We ran G₀W₀@r2SCAN, before the exciton on Ag₂TeO₃ (space group P2₁/c, No. 14) and found that its computed G₀W₀ quasiparticle gap (excitonic effects neglected) is 3.09 eV.
When the (0001) face of β-SrAl₂O₄ (space group P6₃, No. 173) is calculated with r²SCAN, the surface energy is 1.4 J m-2.
We ran Boltzmann equation in r2SCAN on MnGa₂S₄ (space group I4̄, No. 82) (remark: without scattering by spins) and found that its lattice thermal conductivity anisotropy ratio κ_max/κ_min at 300 K (BTE, r2SCAN) is 1.45, its lattice thermal conductivity along the least conductive direction at 300 K (BTE, r2SCAN) is 10.07 W/m-K and its isotropic average of the lattice thermal conductivity at 300 K at the r2SCAN level is 11.58 W/m-K.
We ran r2SCAN+rVV10 on In₂SbTe (space group P4/mmm, No. 123) and found that its magnetic moment is 0.0 μ_B/atom.
When Sc₃GaS₆ (space group R3, No. 146) is calculated with r²SCAN, the crystallographic density D_x is 3.22 g/cm^3, the energy above the lowest-energy combination of other phases is 103 meV per atom and the cohesive energy is 5.01 eV/atom.
We ran r2SCAN+D4 on BiGeTe₃ (space group R3̄, No. 148) and found that its magnetic moment is 0.0 μ_B/atom.
When quartz-type AlAsO₄ is calculated with r²SCAN, the bulk modulus B is 35 GPa. In experiments on it, the bulk modulus is 36 GPa (trigonal).
When ZrTaC2 (space group R-3m) is calculated with isotropic Eliashberg theory in r2SCAN, the isotropic Migdal–Eliashberg critical temperature is 4.2 K.
When BiGaTeO6 (space group P312) is calculated with Boltzmann equation in the hybrid HSE06, the coherence fraction κ_C/κ_L at 300 K (HSE06, BTE) is 5.80 %, the κ_L,max/κ_L,min at 300 K (HSE06, BTE) is 1.24, the smallest eigenvalue of κ_lat (HSE06, phonon BTE, T = 300 K) is 4.02 W/m-K, the mean phonon Γ/ω (HSE06, 300 K) is 1.8 % and the average lattice thermal conductivity at 300 K (HSE06) is 4.68 W/m-K.
We ran HSE06 on orthorhombic MgSnN₂ and found that its computed minimum direct band gap is 2.32 eV and its crystallographic density D_x is 5.13 g/cm^3. Experiment gives MgSnN2 (alloy, Fm-3m) a band gap of 2.3 eV.
When moganite (SiO₂) (space group C2/c, No. 15) is calculated with HSE06, the computed energy band gap is 7.9 eV. Measurements on SiO2 (amorphous, fused silica) find a band gap of 9.0 eV (298 K).
When In₃VO₇ (space group Cmcm, No. 63) is calculated with HSE06, the n-type Fermi surface complexity factor N_v*K* from HSE06 is 1.3, the m_e* (HSE06, lightest direction) is 0.71 m0, the m_e* (HSE06, heaviest direction) is 3.65 m0, the minimum vertical separation between the two lowest conduction bands near the CBM (HSE06) is 0.10 eV, the assured N_v*K* for electrons (HSE06) is 1.2 and the assured conduction-band density of states effective mass at the HSE06 level is 1.42 m0.
When Mg₄VO₅ (space group C2/m, No. 12) (element: O) is calculated with r²SCAN, the mean screening shift of the O 1s core level is 2.17 eV.
We ran HSE06 with independent particles, at long wavelengths on johannsenite (CaMnSi₂O₆) and found that its HSE06 independent-particle birefringence in the long-wavelength limit is 0.033 and its n(0) (HSE06, IPA) is 1.68. When it is measured, the refractive index is 1.719 (johannsenite, at 589 nm, middle principal value).
We ran r²SCAN on CrSbO₄ (space group I4₁md, No. 109) and found that its atomic volume is 11 A^3/atom.
When CuInSeS (space group I2₁2₁2₁, No. 24) is calculated with a fit to the RPA's screening (on r2SCAN's bands), the range-separation parameter μ is 1.21 Å⁻¹.